First-principles data

Q: What does PBEsol give for CaEu2Al6Ge6 [P-31m] (-4.5% biaxial strain in the (0001) plane)?
A: The lattice constant a is 6.942 Å, the lattice constant c is 7.205 Å, the density is 5.201 g/cm³, the mean distance to the nearest neighbour is 2.564 Å, the shortest distance from Al to its first shell of neighbours is 2.461 Å and the longest distance from Al to its first shell of neighbours is 2.627 Å.

Task: estimate the HSE06 result for In3AlN3Sb [P3m1].
Answer: theoretical band gap 0.00 eV

Task: estimate the MACE-MPA-0 (machine-learned potential) result for MgMnSe2 [P4/mmm] (remark: not the ground state).
Answer: volume 20.6 Å³ per atom

Task: estimate the PBEsol result for V2IrNi2Si4 [P3m1].
Answer: volume 14.1 Å³ per atom

Task: estimate the HSE06 result for LaHfP2 [R-3m] (remark: doubtful: it includes the strain energy of another functional's geometry).
Answer: formation energy -1.59 eV per atom

Q: What does r2SCAN give for Zr2Nb2AlGa [P4mm]?
A: The density is 6.709 g/cm³ and the mean distance to the nearest neighbour is 2.794 Å.

Q: What does PBEsol give for HfVO4 [I-4m2] (lattice fixed to that of HfSnO4)?
A: The density of states within about 0.2 eV of the Fermi level is 0.656 states/eV per atom, the spin polarisation near the Fermi level is 99.90 % and the largest spin moment on one atom is 0.903 μB.

Q: What does HSE06 give for MnFeRhGe [F-43m] (remark: doubtful)?
A: The volume is 13.6 Å³ per atom.

Q: What does LDA give for AlB2-type CrB2 [P6/mmm] (-1.5% biaxial strain in the (0001) plane) (remark: without LO-TO splitting)?
A: The highest zone-center phonon is 1001 cm⁻¹.

Q: What does r2SCAN give for CdIn4P4Se [R3m]?
A: The formation energy is -0.43 eV per atom.

Task: estimate the HSE06 result for Mn3GaVSe8 [R3m] ((0001) in-plane biaxial strain of -1%) (remark: doubtful).
Answer: largest spin moment on one atom 3.449 μB

Q: What does r2SCAN give for LuNbO4 [I41/amd]?
A: The bulk modulus is 145 GPa.

Task: estimate the PBEsol result for TaW2SiMo2 [I4/mmm].
Answer: formation energy -0.03 eV per atom

Q: What does PET-MAD-S 1.6 (machine-learned potential) give for Zr5Zn2Al [I4/mmm]?
A: The formation energy is -0.30 eV per atom.

Q: What does LDA give for Pb2ZrO2Se2 [I4/mmm]?
A: The electron effective mass is 0.24 electron masses.

Task: estimate the HSE06 result for Pb3ZnSSe3 [Cm].
Answer: formation energy -0.59 eV per atom

Q: What does PET-OMAD-S (machine-learned potential) give for TaZrW2C4 [P2/m]?
A: The lowest optical phonon at the zone centre (negative if imaginary) is -123.2 cm⁻¹.

Q: What does r2SCAN give for TiRu7 [Fm-3m]?
A: The theoretical band gap is 0.00 eV.

Task: estimate the HSE06+D3 result for C16H2Br2F10N4 [P-1] (at 2 GPa).
Answer: lattice constant a 4.731 Å, lattice constant b 8.450 Å, lattice constant c 9.869 Å, density 2.605 g/cm³, mean distance to the nearest neighbour 1.339 Å and shortest distance from C to its first shell of neighbours 1.078 Å
Experimentally, C16H2Br2F10N4 (P-1) has a = 4.959, b = 8.559, c = 10.259 Å (single crystal, 100 K, single-crystal X-ray diffraction, on the paper's own axes).

Task: estimate the PBEsol result for LiAg2SbSe4 [P-42m].
Answer: formation energy -0.16 eV per atom

Q: What does N12-SX give for a two-dimensional structure of PbFI (+2% in-plane uniaxial strain perpendicular to the shortest lattice vector, other dimensions fixed)?
A: The electron affinity is 3.82 eV.

Q: What does r2SCAN+D3(BJ) give for Ti4ZrSe10 [P-3m1] (+0.75% shear strain between [1-100] and [11-20])?
A: The theoretical band gap is 0.00 eV.

Task: estimate the rVV10 result for C9H3BCl4F2N2 [P-1] (at 3 GPa).
Answer: electron effective mass 2.27 electron masses

Task: estimate the r2SCAN result for NiAl2 [Fm-3m].
Answer: volume 14.9 Å³ per atom

Q: What does HSE06 give for Ba3CaHf2O8 [P-3m1]?
A: The volume is 18.0 Å³ per atom.

Q: What does MACE-MPA-0 (machine-learned potential) give for KNa2AsO4 [I-42m] (remark: without LO-TO splitting)?
A: The highest zone-center phonon is 751 cm⁻¹.

Q: What does TASK give for Mo5V3 [Cmmm]?
A: The density of states within about 0.2 eV of the Fermi level is 0.454 states/eV per atom.

Task: estimate the PET-OMat-S (machine-learned potential) result for Nb6Ti7 [R-3m] (remark: without LO-TO splitting).
Answer: highest zone-center phonon 358 cm⁻¹

Task: estimate the r2SCAN result for Ga4SiC4 [P63mc] ((0001) in-plane biaxial strain of +1.5%).
Answer: electron effective mass 0.27 electron masses

Task: estimate the PET-MAD-S 1.6 (machine-learned potential) result for Al3PBi2 [P4/mmm].
Answer: volume 21.3 Å³ per atom

Task: estimate the HSE06+D3(BJ) result for C5F2BrI2N [P21/c].
Answer: formation energy -0.28 eV per atom

Q: What does r2SCAN give for LiSeAsS [Cm]?
A: The lattice constant a is 5.448 Å, the lattice constant b is 5.367 Å, the lattice constant c is 5.650 Å, the density is 3.886 g/cm³, the mean distance to the nearest neighbour is 2.371 Å and the β of the conventional cell is 93.64 °.